First-principles data

Within r2SCAN+D3, the sodium osmium oxide NaOsO₃ (space group No. 62) is found to have a stiffness matrix element C33 of 271 GPa, a stiffness matrix element C44 of 73.1 GPa and a stiffness matrix element C66 of 80.3 GPa.
Within revPBE+D3, monoclinic LaVO₄ is found to have a heat of formation of -2.92 eV atom⁻¹.
NiSO₄·H₂O (space group No. 15) was studied in r2SCAN, where its theoretical min. direct gap equals 2.98 eV.
Within MS2, Sr₄V₂O₄(Se₂O₅)(SeO₃)₄ (space group No. 43) is found to have a cell length a of 12.142 Å, a lattice constant b of 25.539 Å and a c of 12.936 Å. Experimentally, it has a = 12.158, b = 25.161 Å (single crystal, 296 K, single-crystal X-ray diffraction, on the paper's own axes).
FeSi-type ReSi was studied in HSE06, where its mean atomic volume equals 13.4 Å^3/atom. In experiments on ReSi (P213), the volume is 13.61 Å³/atom (diffraction).
Within r2SCAN+D4, La₂Zr₂O₇ pyrochlore is found to have a stiffness matrix element C33 of 284 GPa, a stiffness matrix element C44 of 94.6 GPa and a stiffness matrix element C66 of 94.6 GPa.
Within HSEsol, rock salt NaI (remark: of the electrons alone, at long wavelengths) is found to have an optical index n of 1.80 and a birefringence magnitude of 0.000. Measurements on NaI (Fm-3m) find a refractive index of 1.775 (Tl-activated).
Within PBE+D3, cubic perovskite LiBaF₃ is found to have a cell length a of 3.997 Å. In experiments on it, a = 3.996 Å (inverse cubic perovskite, X-ray powder diffraction).
the cesium mercury sulfide Cs₂Hg₆S₇ (space group No. 102) was studied in r2SCAN0, where its heat of formation equals -0.60 eV atom⁻¹.
B1 CeS was studied in PBE, where its site-resolved spin magnetic moment of Ce equals 0.00 μB. In experiments on it, the ordered moment is 0.57 μB (cubic, for Ce, 4.2 K).
the lithium platinum boride Li₂Pt₃B (space group No. 212) was studied in r2SCAN, where its cell length a equals 6.788 Å. Experiment gives it a = 6.755 Å (diffraction).
alpha-WCl₆ was studied in B3LYP (remark: it relaxed far from the starting structure), where its theoretical min. direct gap equals 3.48 eV.
RuGa₂ intermetallic (space group No. 70) was studied in PBEsol, where its mean atomic volume equals 13.9 Å^3/atom.
spinel Ge₃N₄ was studied in PBEsol, where its cell length a equals 8.231 Å. When Ge3N4 (Fd-3m) is measured, a = 8.213 Å (powder, X-ray diffraction).
orthorhombic LaGaO₃ was studied in r2SCAN+D4, where its static relative permittivity equals 26.4. Experiment gives it a static permittivity of 27 (by microwave measurement, on a polycrystal).
bixbyite Gd₂O₃ was studied in PBE+D3, where its heat of formation equals -3.53 eV atom⁻¹. As measured, Gd2O3 (Ia-3) has a formation enthalpy of -1819.6 kJ/mol (298.15 K).